According to HSE06+D3(BJ), N$_2$S$_3$O (space group Cc) has an atomic volume of 18.2 Å3/atom.
At the DFT-PBEsol level, Sn5Se6 (space group C2/m) shows a formation energy per atom of -0.41 eV atom⁻¹.
According to hybrid DFT (HSE06), Cd4ZnSeTe4 (space group R3m) has a calculated min. direct gap of 1.271 eV.
According to DFT-PBEsol, RbAgS (space group P$\bar{6}$m2) has an atomic volume of 26.2 Å3/atom.
According to r2SCAN+D3(BJ), lithium metagermanate (space group P2$_1$2$_1$2$_1$) has an atomic volume of 10.8 Å3/atom. When Li2GeO3 (Cmc21) is measured, the volume is 10.66 Å³/atom (diffraction).
At the DFT (r2SCAN) level, InGa$_3$Al$_3$P$_7$ (space group R3m) (in the unit cell of InGa$_3$Al$_3$As$_7$) shows a nearest-neighbor distance averaged over all atoms of 2.461 Å and an average of the 4 shortest interatomic distances from the P site of 2.485 Å.
According to SevenNet-l3i5 (machine-learned potential), KRb2BiF6 (space group R3) has an atomic volume of 22.6 Å3/atom. In the lab, KRb2BiF6 (Fm-3m) shows a volume of 20.56 Å³/atom (diffraction).
According to HISS, HfPt$_2$Ga (space group P6$_3$/mmc) (+1.5% isotropic strain within the (11$\bar{2}$0) plane) has an atomic volume of 17.1 Å3/atom.
At the rev-vdW-DF2 level, δ-AuSn (+1% axial strain in the [0001] direction) shows a DOS within ~0.2 eV of E$_F$ of 0.341 states/eV per atom, an average Fermi velocity of 11.48 10⁵ m/s, a strain energy of 0.914 meV atom⁻¹ and a uniaxial stress (tension positive) of 1.044 GPa.
According to DFT-PBEsol, WNb2CN2 (space group Amm2) has an atomic volume of 10.6 Å3/atom.
According to DFT (r2SCAN), monoclinic gallium sesquioxide has a shortest Ga nearest-neighbor distance of 1.834 Å.
According to hybrid DFT (HSE06), Ba2Y2LiAg3 (space group I4mm) has a formation energy per atom of -0.16 eV atom⁻¹.
According to HSE03, CrB-type nickel monoboride ([010], [100] shear strain component = +4.5%) has a calculated E$_g$ of 0.00 eV. Experiment gives unstrained NiB (Cmcm) a band gap of 0 eV (metallic, no gap).
According to PET-OMAD-S (machine-learned potential), BaSr$_2$S$_3$ (space group Immm) has a G$_H$ of 17.38 GPa, a Young's modulus E in the Hill approximation of 45.58 GPa, a Poisson's ratio (Voigt–Reuss–Hill average) of 0.311, a polycrystalline longitudinal sound velocity of 4.088 km s⁻¹, an isotropic aggregate V$_S$ of 2.139 km s⁻¹ and a Debye temperature Θ$_D$ from the average sound velocity of 229.8 K.
According to DFT (r2SCAN), NaHClBr (space group Cm) (-0.75% isotropic strain within the (100) plane) (remark: doubtful: two programs disagree under PBEsol) has a shortest bond length from Cl to its first coordination sphere of 1.429 Å and a distance from Cl to its farthest first-shell neighbor of 1.429 Å.
At the hybrid DFT (HSE06) level, TiIrRhIn (space group I-4m2) shows a calculated E$_g$ of 0.00 eV.
According to HISS, SrCuGe$_3$ (space group I4mm) (in the unit cell of SrPtGe$_3$) (remark: doubtful: differences from other cells or methods may come from unequal k-meshes, smearings or other settings; without LO-TO splitting) has a highest optical phonon frequency at Γ of 231 1/cm.
At the v2-sregTM level, Sr2InO4 (space group I4/mmm) shows a DOS within ~0.2 eV of E$_F$ of 1.008 states/eV per atom.
At the r2SCAN+SOC level, Ge$_4$Si$_3$C (space group Pm) shows a formation energy per atom of 0.30 eV atom⁻¹.
At the DFT-PBEsol level, Ta3Pd2 (space group I4/mmm) (-2% biaxial strain in the (001) plane) shows a DOS within ~0.2 eV of E$_F$ of 0.659 states/eV per atom and a mean in-plane stress σ$_∥$ (positive = tensile) of -5.726 GPa.
According to SOGGA11, ScIn$_2$AuO$_6$ (space group P$\bar{1}$) has a m$_e$* of 1.12 m_e.
At the DFT (r2SCAN) level, AcHgO$_6$I (space group P312) (-1.5% isotropic strain within the (0001) plane) shows a lowest ω$_{opt}$(Γ) (< 0 if imaginary) of -45.08 1/cm, a direction-averaged optical dielectric constant of 3.794, a n$_∞$ (orientational average) of 1.948 and an optical birefringence (extraordinary minus ordinary) of -0.120.
According to WC, YPt$_3$P (space group I4mm) has a DOS within ~0.2 eV of E$_F$ of 0.374 states/eV per atom.
According to TPSS, Pd$_6$SnPb (space group Fm$\bar{3}$m) has a DOS within ~0.4 eV of E$_F$ of 0.434 states/eV per atom.